PBEsol gives Mn2Al4GaGe (P-6m2) (1 + 1 superlattice) a density of 5.215 g/cm³, a mean distance to the nearest neighbour of 2.471 Å, a lattice constant a of 4.089 Å, a lattice constant c of 7.919 Å, a mean distance from Ge to its 3 nearest neighbours of 2.361 Å and a mean distance from Ga to its 3 nearest neighbours of 2.361 Å.
r²SCAN gives NbMo2 (P-3m1, trigonal) a density of 9.664 g/cm³, a mean distance to the nearest neighbour of 2.757 Å, a lattice constant a of 4.505 Å, a lattice constant c of 2.785 Å and a mean distance from Nb to its 8 nearest neighbours of 2.771 Å.
r²SCAN gives SrMgCu2 (P4/mmm, tetragonal) a density of 4.780 g/cm³, a mean distance to the nearest neighbour of 2.746 Å, a lattice constant a of 3.487 Å, a lattice constant c of 6.830 Å and a mean distance from Sr to its 14 nearest neighbours of 3.365 Å.
r²SCAN gives Cu2GeS3 (Imm2) a density of 4.477 g/cm³, a mean distance to the nearest neighbour of 2.246 Å, a lattice constant a of 3.747 Å, a lattice constant b of 11.10 Å, a lattice constant c of 5.277 Å and a mean distance from S to its 4 nearest neighbours of 2.283 Å. In the lab, Cu2GeS3 (ZnS type) shows a density of 4.36 g/cm³ (directly measured, not X-ray).
HSE06 predicts that RbKH2S2O6 (P1) (1 + 1 superlattice) has a density of 2.644 g/cm³, a mean distance to the nearest neighbour of 1.546 Å, a lattice constant a of 5.010 Å, a lattice constant b of 5.857 Å, a lattice constant c of 6.706 Å and a mean distance from K to its 8 nearest neighbours of 3.002 Å.
r²SCAN gives LaNb2Si2C (P4/mmm, tetragonal) a density of 6.127 g/cm³, a mean distance to the nearest neighbour of 2.361 Å, a lattice constant a of 4.313 Å, a lattice constant c of 5.724 Å and a mean distance from Nb to its 2 nearest neighbours of 2.157 Å.
r²SCAN gives VPd2 (Immm) a density of 10.35 g/cm³, a mean distance to the nearest neighbour of 2.680 Å, a lattice constant a of 2.720 Å, a lattice constant b of 3.771 Å, a lattice constant c of 8.255 Å and a mean distance from Pd to its 12 nearest neighbours of 2.716 Å. When VPd2 (Immm) is measured, a = 2.75, b = 3.751, c = 8.25 Å (diffraction, on the paper's own axes).
HSE06 gives CuAgSc2S4 (P2221, orthorhombic) (2 + 2 superlattice) a density of 3.555 g/cm³, a mean distance to the nearest neighbour of 2.421 Å, a lattice constant a of 5.614 Å, a lattice constant b of 11.61 Å, a lattice constant c of 5.583 Å and a mean distance from Cu to its 4 nearest neighbours of 2.369 Å.
PBEsol predicts that Ta4MnP (P4/mcc, tetragonal) has a density of 14.44 g/cm³, a mean distance to the nearest neighbour of 2.554 Å, a lattice constant a of 6.099 Å, a lattice constant c of 5.006 Å and a mean distance from Mn to its 10 nearest neighbours of 2.564 Å.
r²SCAN predicts that SrMgNiPdSi2 (P2/m, monoclinic) (1 + 1 superlattice) has a density of 4.999 g/cm³, a mean distance to the nearest neighbour of 2.577 Å, a lattice constant a of 7.265 Å, a lattice constant b of 4.186 Å, a lattice constant c of 7.278 Å and a β of the conventional cell of 90.21 °.
r²SCAN gives MgHfZr (P2/m, monoclinic) (1 + 1 superlattice) a density of 7.068 g/cm³, a mean distance to the nearest neighbour of 3.103 Å, a lattice constant a of 5.572 Å, a lattice constant b of 3.214 Å, a lattice constant c of 7.933 Å and a β of the conventional cell of 103.5 °.
r²SCAN predicts that TaNbV2Cr2 (Imm2, orthorhombic) (1 + 1 superlattice) has a density of 9.260 g/cm³, a mean distance to the nearest neighbour of 2.603 Å, a lattice constant a of 4.902 Å, a lattice constant b of 5.027 Å, a lattice constant c of 6.981 Å and a mean distance from Cr to its 6 nearest neighbours of 2.467 Å.
HSE06 gives YLuAg2Te4 (P-3m1, trigonal) (2 + 2 superlattice) a density of 7.194 g/cm³, a mean distance to the nearest neighbour of 3.051 Å, a lattice constant a of 4.330 Å, a lattice constant c of 28.14 Å, a mean distance from Lu to its 6 nearest neighbours of 3.048 Å and a mean distance from Y to its 6 nearest neighbours of 3.079 Å.
r²SCAN gives KAuAl2O4 (P-6m2) (1 + 1 superlattice) a density of 6.704 g/cm³, a mean distance to the nearest neighbour of 2.107 Å, a lattice constant a of 2.885 Å, a lattice constant c of 12.16 Å, a mean distance from K to its 12 nearest neighbours of 2.747 Å and a mean distance from Au to its 12 nearest neighbours of 2.794 Å.
r²SCAN gives Cu2PdAuSn2 (P4/nmm, tetragonal) (2 + 2 superlattice) a density of 10.68 g/cm³, a mean distance to the nearest neighbour of 2.661 Å, a lattice constant a of 3.977 Å, a lattice constant c of 13.13 Å, a mean distance from Au to its 9 nearest neighbours of 2.748 Å and a mean distance from Pd to its 9 nearest neighbours of 2.722 Å.
r²SCAN gives BaSrCoGe (Pm, monoclinic) (1 + 1 superlattice) a density of 4.487 g/cm³, a mean distance to the nearest neighbour of 2.817 Å, a lattice constant a of 7.264 Å, a lattice constant b of 4.218 Å, a lattice constant c of 8.928 Å and a β of the conventional cell of 105.3 °.